Computed values

orthorhombic Rb2NiP2 in Pmma
functional: r²SCAN
net magnetization: 0.00 Bohr magnetons per atom

monoclinic Sm(OH)S·H2O in Pm
functional: vdW-DF-cx
formation energy: -1.58 eV/atom

tetragonal zinc metavanadate in I4/mmm
functional: r2SCAN+U
V/N: 27.1 Å³/atom
experimental value: ZnV2O6 (C2): volume 11.07 Å³/atom (diffraction)

monoclinic BaPbSiO3(SeO3) in Cm
functional: r²SCAN
formation energy: -2.16 eV/atom

tetragonal La12Lu3Ni2 in I4/mmm
functional: r²SCAN
calculated band-gap energy: 0.00 eV

rhombohedral Lu3BiO6 in R-3
functional: HSE06
calculated band-gap energy: 3.78 eV

tetragonal Na4WO5 in I4/m, non-spin-polarized
functional: r²SCAN
incompressibility: 57 GPa

monoclinic Ag2GeS3 in Cc
functional: r²SCAN
formation energy: -0.29 eV/atom
experimental value: Ag2GeS3 (Cmc21): formation enthalpy -198 kJ/mol (298 K, EMF)